| Compound | Space group | System | Functional | Remark | Result | lab value |
|---|---|---|---|---|---|---|
| Mg2IrAg | P4/mmm, #123 | - | r2SCAN | - | V/N 16 Å³/atom | - |
| Mg2ZnAs2 | I41/acd, #142 | - | r2SCAN+rVV10 | - | magnetic moment per atom 0.0 μB per atom | - |
| NaTl2Cl3 | Cmmm, #65 | - | r2SCAN | - | V/N 29 Å³/atom | - |
| MnNi7 | Fm-3m, #225 | - | r2SCAN | - | density 8.92 g cm⁻³; energy above the lowest-energy combination of other phases 17 meV/atom; cohesive energy per atom 4.56 eV per atom; density of states at the Fermi level 0.92 per eV per atom | - |
| ZnBeTe2 | I-42d, #122 | - | G₀W₀@r2SCAN, before the exciton | - | calculated G0W0 band gap without excitonic effects 3.19 eV | - |
| MgSe | P63/mmc, #194 | - | r2SCAN+rVV10 | - | modulus of rigidity 44 GPa; elastic modulus 108 GPa | - |
| V4BP3 | P63/mmc, #194 | spin-orbit: if heavy | linear response in r2SCAN | - | EPC constant λ 0.29 | - |
| BaRh3Ga2 | P6/mmm, #191 | - | r2SCAN | - | V/N 18 Å³/atom | - |
| Cu3Ge | I4/mmm, #139 | - | PBEsol | - | density 8.94 g cm⁻³; energy above the lowest-energy combination of other phases 23 meV/atom; density of states at the Fermi level 0.27 per eV per atom | - |
| Gd3GaO6 | Cmc21, #36 | - | r2SCAN, quasi-harmonic to first order | - | direction-averaged linear expansion coefficient αL(300 K) computed with the r2SCAN functional 8.6 ×10⁻⁶ K⁻¹; linear thermal expansivity α averaged from 300 K to 1000 K using the r2SCAN meta-GGA 9.7 ×10⁻⁶ K⁻¹; thermodynamic Gruneisen parameter γth at T = 300 K from the r2SCAN meta-GGA 1.51; thermal pressure coefficient αK_T at 300 K calculated with r²SCAN 3.63 MPa/K | linear thermal expansion coefficient = 9.76 10⁻⁶/K (polycrystal, 298 to 1273 K, high-temperature X-ray diffraction) |
| Cs6Ta5ReOCl4F30(13-1) slab | P1, #1 | - | r2SCAN+rVV10 | - | surface energy σ 0.2 J/m2 | - |
| KPt2S3 | R-3m, #166 | - | r2SCAN+rVV10 | - | density 6.46 g cm⁻³; energy above the lowest-energy combination of other phases -33 meV/atom; cohesive energy per atom 4.51 eV per atom | KPt2S3 (phase not stated): density = 6.44 g/cm³ (288 K) |
| HfSnO4 | Cmmm, #65 | temperature: 300, grain: 20 | Boltzmann equation in PET-MAD, on a structure that the potential relaxed and DFT didn't | - | κl,avg (grain size 20 nm, 300 K, MLIP-BTE) 9.61 W/(m·K) | - |
| Sr3Nb3Mo4S14F3 | P1, #1 | - | r2SCAN | - | V/N 20 Å³/atom | - |
| CaAl2C2 | I4/mmm, #139 | - | r2SCAN | - | magnetic moment per atom 0.0 μB per atom | - |
| Ta2CP(10-12) slab | P63/mmc, #194 | - | r2SCAN | - | surface energy σ 2.2 J/m2 | - |
| Li3BeGeP3 | Cm, #8 | - | r2SCAN | - | V/N 16 Å³/atom | - |
| YGe3 | Cmmm, #65 | - | r2SCAN, from the optical spectrum | - | Drude plasma frequency 5.03 eV | - |
| TlGdTi2O6(001) slab | Pmn21, #31 | - | r2SCAN | may be polar | surface energy σ 0.9 J/m2 | - |
| HgGeSe3 | C2221, #20 | wavelength: 470, thickness: 500, diameter: 20, bias: 1.2, gap: HSE06, bands: semilocal | a photodiode's simulation (drift-diffusion, with HSE06's gap and AMSET on r2SCAN's bands) | - | photodiode cut-off frequency 25.46 GHz; QE at 470 nm 100 %; bandwidth-efficiency product (BEP) 25.46 GHz; photocurrent density at saturation 4615.3 A/cm² | - |
| Zn2AsCl | I-42d, #122 | - | r2SCAN+rVV10 | - | V/N 23 Å³/atom | - |
| MoSI | F-43m, #216 | - | r2SCAN | - | bulk modulus B 49 GPa | - |
| AgBiTi2O6 | R3, #146 | - | r2SCAN | - | magnetic moment per atom 0.0 μB per atom | - |
| Ba5Bi6O18 | C2/m | - | r2SCAN | - | smallest principal plasma frequency ħω_p 2.60 eV; median-to-maximum ratio of the plasma frequencies along the three principal axes 0.98; solar-weighted absorptance of a planar surface 55 %; T_vis (daylight, 10 nm thick film) 88 %; localized surface plasmon resonance quality factor −ε1/ε2 at 633 nm 0.00; reflectivity at 633 nm 2 % | - |